First-principles data

Calculations on Ni3O4 [Fd-3m] (at 8 GPa) with GGA-PBEsol yield a lattice parameter a of 7.943 Å, a theoretical density of 6.365 g/cm^3, a mean nearest-neighbour distance of 1.872 Å and a mean distance between the Ni site and its first-shell neighbors of 1.896 Å.

Measurements on unstrained SnS2 (1T layered, P-3m1) find a = 3.65, c = 5.9 Å. Measurements on unstrained SnS2 (berndtite, P-3m1) find a density of 4.5 g/cm³ (synthetic). Calculations on 1T-tin disulfide (under biaxial strain of -1.2% in the (0001) plane) with PBE+D3(BJ) yield a lattice parameter a of 3.623 Å, a c of 5.859 Å, a theoretical density of 4.558 g/cm^3, a mean nearest-neighbour distance of 2.570 Å, a min. S–1NN distance of 2.570 Å and a longest S bond length in the first coordination shell of 2.570 Å.

With GGA-PBEsol, we obtain for Hf3GeO8 [Pmm2] a lattice parameter a of 3.486 Å, a lattice parameter b of 7.027 Å, a c of 5.247 Å, a theoretical density of 9.511 g/cm^3, a mean nearest-neighbour distance of 1.949 Å and a min. Ge–1NN distance of 1.832 Å.

Calculations on Cr5AgGa3 [P6_3/mcm] with GGA-PBE yield a lattice parameter a of 7.554 Å and a c of 5.200 Å.

Calculations on InGaO3 [R32] (+0.5% biaxial strain in the (0001) plane) with GGA-PBEsol yield a lattice parameter a of 5.310 Å, a c of 13.85 Å, a theoretical density of 6.850 g/cm^3, a mean nearest-neighbour distance of 2.035 Å, a min. O–1NN distance of 1.986 Å and a longest O bond length in the first coordination shell of 2.096 Å.

In the lab, AlTaO4 (alumotantite, Pbcn) shows a density of 7.47 g/cm³. With GGA-PBE, we obtain for AlTaO4 (aluminum tantalate) [Cmmm] a lattice parameter a of 6.440 Å, a lattice parameter b of 6.589 Å, a c of 3.004 Å, a theoretical density of 7.084 g/cm^3, a mean nearest-neighbour distance of 1.961 Å and a min. Al–1NN distance of 1.943 Å.

Calculations on CuAlSSe [R3m] (under biaxial strain of -0.75% in the (11-20) plane) with GGA-PBE yield a lattice parameter a of 3.865 Å, a c of 19.12 Å, a theoretical density of 4.036 g/cm^3, a mean nearest-neighbour distance of 2.281 Å, a min. Se–1NN distance of 2.486 Å and a longest Se bond length in the first coordination shell of 2.494 Å.

Calculations on Ti2GeSi3 [C2] with GGA-PBE yield a lattice parameter a of 4.872 Å, a lattice parameter b of 8.375 Å, a c of 4.957 Å, a theoretical density of 4.759 g/cm^3, a mean nearest-neighbour distance of 2.570 Å and a conventional unit-cell parameter β of 119.4 deg.